Computed values

PBE gives CsO3Cl (R3m) (remark: without LO-TO splitting) a top zone-centre optical mode of 877 cm-1.
MACE-MPA-0 (machine-learned potential) predicts that TiNiSi4 (Amm2) (remark: without LO-TO splitting) has a top zone-centre optical mode of 345 cm-1.
PET-OMat-S (machine-learned potential) gives PdIrAl4 (P4/mmm) (remark: without LO-TO splitting) a top zone-centre optical mode of 364 cm-1.
PBE predicts that hcp rhenium (remark: without LO-TO splitting) has a top zone-centre optical mode of 112 cm-1.
MACE-MPA-0 (machine-learned potential) predicts that hexagonal lanthanum oxide (P-3m1) (remark: without LO-TO splitting) has a top zone-centre optical mode of 408 cm-1. Experiment gives it a highest zone-centre phonon of 408 cm⁻¹ (single crystal, Raman spectroscopy).
PET-OMat-S (machine-learned potential) predicts that ScInN2 (P3m1) (remark: without LO-TO splitting) has a top zone-centre optical mode of 557 cm-1.
PBEsol predicts that Ga2PAs (P-4m2) ((100) in-plane biaxial strain of +1%, no out-of-plane cell relaxation) (remark: without LO-TO splitting) has a top zone-centre optical mode of 350 cm-1.
PET-OMat-S (machine-learned potential) predicts that NbTi3Si2Ge2 (Pmmm) (remark: without LO-TO splitting) has a top zone-centre optical mode of 357 cm-1.
MACE-MPA-0 (machine-learned potential) predicts that Mg2CdZnSe4 (P4mm) (remark: without LO-TO splitting) has a top zone-centre optical mode of 227 cm-1.
LDA predicts that NaLiTe2 (P63/mmc) (remark: without LO-TO splitting) has a top zone-centre optical mode of 247 cm-1.
PBE gives Al4PAs3 (Pmm2) (remark: without LO-TO splitting) a top zone-centre optical mode of 404 cm-1.
PBEsol gives SnHfO4 (Cmmm) (lattice parameters set to SnGeO4 values) (remark: without LO-TO splitting) a top zone-centre optical mode of 947 cm-1.